Calculated properties

Ag5FI4 (I4/mmm); WC (remark: doubtful: the gap is so narrow that the bands may be crossed or inverted); theoretical direct gap Eg,dir 0.754 eV
trigonal Ga6As5Sb (No. 156); r2SCAN+D3(BJ) (remark: doubtful: the gap is so narrow that the bands may be crossed or inverted); theoretical direct gap Eg,dir 0.106 eV
orthorhombic Cd4MgS4Te (No. 44); HSE06; theoretical direct gap Eg,dir 1.703 eV
monoclinic C2H8N2 (No. 14); PBEsol+D3(BJ); theoretical direct gap Eg,dir 4.139 eV
orthorhombic tridymite (SiO2) (C2221), -2% uniaxial strain along [100]; HSE06; theoretical direct gap Eg,dir 7.459 eV [experiment: unstrained SiO2 (P42/mnm): optical gap = 8.75 eV (single crystal, 290 K, optical absorption threshold)]
rhombohedral HgCl2 (No. 166), lattice fixed to that of CdCl2; optB88-vdW; theoretical direct gap Eg,dir 2.350 eV [experiment: unstrained HgCl2 (Pnma): band gap = 4.4 eV]
CdAlNO (Pmc21); HSE06; theoretical direct gap Eg,dir 2.734 eV; harmonic average of the effective mass of holes over crystal directions 1.024 m₀
trigonal YGaI (No. 164); vdW-DF2 (remark: doubtful: the gap is so narrow that the bands may be crossed or inverted); theoretical direct gap Eg,dir 0.837 eV
triclinic Rb2TeSeS4 (No. 1), uniaxially strained by +1.2% along [001]; r2SCAN; theoretical direct gap Eg,dir 1.426 eV
monoclinic SnHfO4 (No. 9); PBE0@PBE; theoretical direct gap Eg,dir 6.355 eV
rhombohedral Mg2ScTaO6 (No. 146); LDA; theoretical direct gap Eg,dir 4.391 eV
hexagonal MgPbSSe (No. 187), ε_biax = -0.8% in the (0001) plane; GW (G0W0 from PBE); theoretical direct gap Eg,dir 1.491 eV
wolframite-type GaTaO4 (No. 13), ε_biax = -1% in the (010) plane; LAK; theoretical direct gap Eg,dir 4.624 eV
triclinic C6H8Te4 (No. 1), pressure: 4 GPa; r2SCAN+D3(BJ); theoretical direct gap Eg,dir 0.659 eV
triclinic C20Br14N4 (No. 2), pressure: 3 GPa; TPSSh; theoretical direct gap Eg,dir 1.874 eV
Ba2YInAg2S2Se4 (C2/m), +1.5% uniaxial strain along [100]; r2SCAN0; theoretical direct gap Eg,dir 2.322 eV
LiIn5S4Se4 (P-42m), +2% uniaxial strain along [110]; HSE06; theoretical direct gap Eg,dir 2.059 eV
monoclinic BaRuN3 (No. 12); HSE06; theoretical direct gap Eg,dir 0.709 eV
rhombohedral K5H4Cl (No. 166); WC; theoretical direct gap Eg,dir 3.505 eV
tetragonal ZrTiFe2Ir2Al2 (No. 115); r2SCAN; theoretical direct gap Eg,dir 0.569 eV
hexagonal KCoO2 (No. 194); HSE06; theoretical direct gap Eg,dir 4.203 eV; harmonic average of the effective mass of holes over crystal directions 2.558 m₀
rhombohedral MgZn5Se6 (No. 146), lattice fixed to that of MgCd5Se6; HSE06; theoretical direct gap Eg,dir 1.765 eV
orthorhombic Cd4Zn4Se7Te (No. 25); PBEsol; theoretical direct gap Eg,dir 0.564 eV
tetragonal RbMnSb (No. 129); HSE06; theoretical direct gap Eg,dir 1.670 eV; maximum local spin moment 4.346 μB [experiment: ordered moment = 4.22 μB (for Mn, at 9.9 K, by neutron diffraction)]
monoclinic Ga2PAs (No. 8), ε_biax = +2% in the (010) plane; BLYP; theoretical direct gap Eg,dir 0.582 eV [experiment: GaP0.5As0.5 (alloy, F-43m): smallest direct gap = 2.04 eV (polycrystal, 1e+17 carriers per cm³, 300 K, electroreflectance)]
Fr3YLu2S6 (C2/m), at 2 GPa; DD-r2SCANH; theoretical direct gap Eg,dir 4.008 eV
monoclinic RuO4 (No. 15), ε_biax = +1% in the (001) plane; r2SCAN+D3(BJ); theoretical direct gap Eg,dir 2.659 eV
monoclinic Ag2CdGeTe3Se (No. 8); HISS; theoretical direct gap Eg,dir 0.926 eV; harmonic average of the effective mass of holes over crystal directions 0.233 m₀
tetragonal GeSiO4 (No. 109); QSGW; theoretical direct gap Eg,dir 7.200 eV
MgCd5Se2Te4 (P3m1); HSE06; theoretical direct gap Eg,dir 1.284 eV
Cd5BeSSe5 (P3m1); HLE17; theoretical direct gap Eg,dir 1.615 eV
CuCNTe (P63mc); HSE06; theoretical direct gap Eg,dir 2.416 eV; median optical transition energy E_med 5.873 eV